Calculated properties

DFT (r2SCAN) gives ZnNi2TeO6 (space group R3) a K0 of 180 GPa.
DFT (r2SCAN) gives Sr4Cu5 (space group P2/m) (no spin) a cell volume per atom of 28 Å³ per atom.
r2SCAN+rVV10 predicts that LiLa2RuO6 (space group R-3) has a volumetric mass density of 6.72 g/cc and a cohesive energy (E_coh) of 6.15 eV/atom.
r2SCAN+D4 predicts that TaI4Br (space group Cc) has an E_form of -0.6 eV/atom.
DFT (PBE) predicts that NiZnSb (space group F-43m) has a Ni d bandwidth Wd (middle 80% of filled states) of 2.37 eV.
DFT (r2SCAN) gives Rh4Ir (space group P-3m1) a cell volume per atom of 14 Å³ per atom.
HSEsol predicts that Li4GeSe4 (space group P-43m) has a total magnetic moment per atom of 0.0 Bohr magnetons per atom.
DFT (r2SCAN) gives MnCoP (space group Pnma) a cell volume per atom of 11 Å³ per atom. Measurements on it find a volume of 11.63 Å³/atom (diffraction).